Computed values

Within GGA-PBEsol, the Ti4MoN5 (100) surface (C2/m) (slab thickness = 4.3 Å) is found to have a mean density of states in a window of roughly ±0.2 eV centred on EF of 0.671 states/eV per atom. InGaPSb (P222_1) was studied in GGA-PBE, where its cell parameter a equals 6.092 Å, its cell length b equals 6.107 Å and its unit-cell edge length c equals 6.045 Å. Within LDA, Ti4Fe5CoGa2 (Amm2) is found to have a magnetization M of 0.53 Bohr magnetons per atom. A neutral Sn vacancy defect in a sheet of ZrSnTe4 (36-atom supercell) was studied in GGA-PBE (remark: doubtful), where its work function equals 5.09 eV. Within r2SCAN+rVV10, Al6P5As (P-4m2) is found to have a calculated largest eigenvalue gap in the neighborhood of the Fermi level of 1.705 eV and a calculated ε(lowest unoccupied) − ε(highest occupied) of 1.705 eV. Within LAK, titanium mononitride (TiN) is found to have a mean density of states in a window of roughly ±0.4 eV centred on EF of 0.400 states/eV per atom. A neutral As vacancy (site 1 of 2) in In5As2Sb3 (Cm) (30-atom cell) was studied in LDA, where its calculated ε(lowest unoccupied) − ε(highest occupied) equals 0.000 eV. Within GGA-PBE, InAlBAs3 (P3m1) is found to have a calculated band gap of 0.00 eV. Within r²SCAN, Sb substituting for Te (site 4 of 4) in Mo3ReTe8 (Pmm2) (3.12% Sb) is found to have a mean density of states in a window of roughly ±0.4 eV centred on EF of 0.259 states/eV per atom. the ordered Ga0.5In0.5N (11-20) surface (R-3m) (slab thickness = 7.9 Å) was studied in PBE+D3(BJ), where its work function equals 4.36 eV. Within LDA, the Mg5Au (10-10) surface (R32) (slab thickness = 7.7 Å) (remark: doubtful: it includes the strain energy of another functional's geometry) is found to have a specific surface energy of 0.92 J m⁻². Within r²SCAN, the (11-20) surface of KCaCO3F (P-6m2) (5.2 Å film) is found to have a calculated direct gap Eg,dir of 4.618 eV. A neutral Ge vacancy defect (site 1 of 2) in Pt2Ge (P31m) (27-atom supercell) was studied in AM05, where its mean density of states in a window of roughly ±0.4 eV centred on EF equals 0.406 states/eV per atom. A (110)-oriented film of nickel monoaluminide (NiAl) (about 14 Å thick, with magnesium in place of the outermost aluminum) was studied in GGA-PBE, where its calculated band gap equals 0.00 eV. Within HSE, a sheet of GeC (P63/mmc) (5 layers) is found to have a calculated direct gap Eg,dir of 1.195 eV. Within rev-vdW-DF2, a neutral Te vacancy defect (next to 3 Y) in Ge2Y2Te5 (P-3m1) (36-atom supercell) (remark: doubtful) is found to have a net μ_spin per cell of 0.111 μB and a largest local spin magnetic moment μ_spin of 0.019 μB. Within WC, MgLi (R-3m) is found to have a calculated band gap of 0.00 eV. ordered Hf0.5Zr0.5S2 (P2/m) was studied in HSEsol, where its calculated direct gap Eg,dir equals 1.592 eV. Within GGA-PBEsol, the (100) surface plane of zirconium oxide (ZrO2) (Pca2_1) (slab thickness = 5.3 Å) is found to have an electron affinity χ of 3.60 eV. Experimentally, ZrO2 (phase not stated) has an electron affinity of 2.4 eV. ZrSnSe2Te2 (P2/m) was studied in PBE+D3(BJ), where its mean density of states in a window of roughly ±0.2 eV centred on EF equals 0.391 states/eV per atom. Within GGA-PBE, ordered Sn0.75Si0.25O2 (Pmmm) is found to have a formation energy per atom of -1.74 eV/atom. Ag substituting for Au in AuGaAl (I-4m2) (under +4.5% of biaxial strain in the (001) plane, 25% Ag) was studied in PBE+SOC, where its mean density of states in a window of roughly ±0.4 eV centred on EF equals 0.301 states/eV per atom. Within PBE+D3(BJ), W2Mo2TeS3Se4 (Pm) is found to have a formation energy per atom of -0.70 eV/atom. Within PBE+D3(BJ), a free-standing 2D crystal of InVSe4 (P2/m) (1-layer-thick film) is found to have a magnetization M of 0.08 Bohr magnetons per atom. A neutral O vacancy defect (next to 1 Ir and 2 Mo) in IrMoO5 (Amm2) (28-atom supercell) was studied in GGA-PBEsol, where its average outward relaxation of the first-neighbor shell around the defect equals -0.104 Å and its maximum atomic displacement in the host lattice equals 0.280 Å. Within HSE06@PBE, the (100) surface plane of zinc(II) oxide (ZnO) (P4_2/mnm) (slab thickness = 11.0 Å) is found to have a calculated direct gap Eg,dir of 2.724 eV. Experimentally, bulk ZnO (P63mc) has a band gap of 3.44 eV. Within GGA-PBEsol, GaAlNAs (P3m1) is found to have a V/N of 16.5 A^3/atom. Within r²SCAN, the ordered InP0.5As0.5 (11-20) surface (R3m) (slab thickness = 6.4 Å) is found to have a calculated band gap of 0.87 eV. sodium yttrium sulfide (NaYS2) (R-3m) was studied in r²SCAN, where its calculated band gap equals 2.71 eV. When NaYS2 (R-3m) is measured, the band gap is 4.01 eV (doped, band edge in photoluminescence excitation). The (001) surface of CaZnF4 (I41/a) (11.0 Å film) was studied in r²SCAN, where its electron affinity χ equals 2.88 eV. ordered Ga0.75Al0.25Sb (P3m1) was studied in HSE06@PBE, where its calculated band gap equals 0.73 eV. Within GGA-PBE, a neutral Cu vacancy defect in CaCuO2 (P4/mmm) (pure-element reservoirs, 32-atom supercell) (remark: doubtful: it includes the strain energy of another functional's geometry) is found to have a defect formation enthalpy ΔHf of 1.09 eV.